Computed values

Calculations on SnWO5 (I4mm) (at 20 GPa) with r2SCAN meta-GGA yield a theoretical smallest direct gap of 1.263 eV.

With r2SCAN meta-GGA, we obtain for the titanium vanadium oxide TiVO4 (I-4m2, #119) ([110]–[001] shear strain: +6.75%) a density of states within about 0.2 eV of the Fermi level of 0.175 states/eV per atom, a spin polarisation near the Fermi level of 99.94 % and a largest spin moment on one atom of 1.001 μB.

Calculations on SnSi3O8 (P2/m) (+1.8% shear strain between [010] and [100]) with DFT (PBEsol) yield a mean distance to the nearest neighbour of 1.810 Å, a shortest distance from Sn to its first shell of neighbours of 1.983 Å and a longest distance from Sn to its first shell of neighbours of 2.078 Å.

Calculations on the barium ruthenium tantalum oxide Ba2RuTaO6 (P4/mmm, #123) with DFT (PBE) yield a lattice constant a of 4.095 Å, a lattice constant c of 8.137 Å, a density of 7.941 g/cm³, a mean distance to the nearest neighbour of 2.169 Å, a shortest distance from Ru to its first shell of neighbours of 2.048 Å and a longest distance from Ru to its first shell of neighbours of 2.096 Å.

With HSE06@PBE, we obtain for ordered InSe0.5S0.5 (Pmn21, #31) a theoretical smallest direct gap of 1.987 eV.

Calculations on Fe5Ni (Cmmm) with DFT (PBEsol) yield a density of states within about 0.2 eV of the Fermi level of 1.042 states/eV per atom, a spin polarisation near the Fermi level of 14.14 % and a largest spin moment on one atom of 2.342 μB.

Calculations on GaAl2PAs2 (P3m1) (at 6 GPa) with DFT (PBEsol) yield a theoretical band gap of 1.1 eV.

Calculations on a two-dimensional structure of BeSiCS with HSE06 hybrid DFT yield a theoretical band gap of 1.2 eV.

With PET-MAD-S 1.6 (machine-learned potential), we obtain for the lead niobium tin oxide Pb2NbSnO6 (P4/mmm, #123) a volume of 13 Å³ per atom.

With DFT (PBE), we obtain for Na2MgC2O6 (R-3) (at 5 GPa) (remark: without LO-TO splitting) a highest zone-center phonon frequency of 1435 cm⁻¹.

With r2SCAN meta-GGA, we obtain for V2Mn5SbO12 (C2/m, #12) a net magnetic moment of 1.2 μB per atom.

With r2SCAN meta-GGA, we obtain for ordered Sn0.4Si0.6 (C2/m, #12) ([001]–[010] shear strain: +2.4%) a mean distance to the nearest neighbour of 2.451 Å, a shortest distance from Sn to its first shell of neighbours of 2.565 Å and a longest distance from Sn to its first shell of neighbours of 2.798 Å.

Calculations on NdMnGa3 intermetallic (Pnma, #62) with DFT (PBE) yield a volume of 19 Å³ per atom.

Calculations on MnFe3 intermetallic (P4/mmm, #123) with MEAM (force field) yield an energy relative to the P2/m structure of 7.93 meV/atom.

With r2SCAN meta-GGA, we obtain for ordered Hf0.8Ti0.2O2 (C2/m, #12) (in the unit cell of Hf4ZrO10) a theoretical band gap of 2.1 eV.

Calculations on Ru4Pt2NiAl7 intermetallic (P4mm, #99) (ε_[110] = -0.8%, uniaxial) with WC yield a theoretical band gap of 0.0 eV.

Calculations on hexagonal Ni3N with RPBE yield a theoretical band gap of 0.0 eV.

Calculations on ordered Ge0.3Si0.7 (Cm, #8) (ε_[010] = -2.4%, uniaxial) with SevenNet-l3i5 (machine-learned potential) yield an energy relative to the unstrained cell of 4.536 meV/atom and a uniaxial stress, positive in tension of -2.801 GPa.

With DFT (PBEsol), we obtain for the tantalum niobium oxide TaNbO5 (Pmn21, #31) (biaxially strained by +1.5% in the (010) plane) a longest distance from Nb to its first shell of neighbours of 2.268 Å and a strain normal to the (010) plane of -0.721 %.

With DFT (PBEsol), we obtain for Li2MgZnH6 (Fm-3m) a theoretical smallest direct gap of 0.960 eV.

With DFT (PBEsol), we obtain for MoAl5 intermetallic (R-3c, #167) a lattice constant a of 4.913 Å, a lattice constant c of 26.17 Å, a density of 4.205 g/cm³ and a mean distance to the nearest neighbour of 2.711 Å. In the lab, it shows a = 4.951, c = 26.23 Å (diffraction). In the lab, MoAl5 (phase not stated) shows a density of 3.981 g/cm³ (X-ray).

Calculations on InGaNSb (R3m, #160) (biaxially strained by -1% in the (0001) plane) with MACE-MPA-0 (machine-learned potential) yield a volume of 22 Å³ per atom.

Calculations on Ba2LaSbO6 (R-3, #148) with GW (G₀W₀@PBE) yield a theoretical smallest direct gap of 5.580 eV.

With DFT (PBEsol), we obtain for HfO2 (P42/nmc) (-2% biaxial strain in the (110) plane) (remark: doubtful) an energy relative to the unstrained cell of 13.82 meV/atom.